Simulation summary

compound; symmetry; case; functional; remark; result; experimental value
YSc; P-6m2; -; PET-MAD-S 1.6 (machine-learned potential); -; mean atomic volume 29 Å^3/atom; -
Sr2ZrNbO6; P4/mmm; -; PBE; doubtful: it includes the strain energy of another functional's geometry; ΔEf -3.1 eV per atom; -
SnGeSe2; -; sheet, -1% uniaxial strain along a shortest lattice vector; rev-vdW-DF2; doubtful: the k-points may have missed a band edge, or a crossing of bands; calculated energy band gap 1.0 eV; -
Sb2Te3; R-3m; -; LDA; -; compression modulus 46 GPa; bulk modulus = 30.2 GPa (powder, high-pressure X-ray diffraction)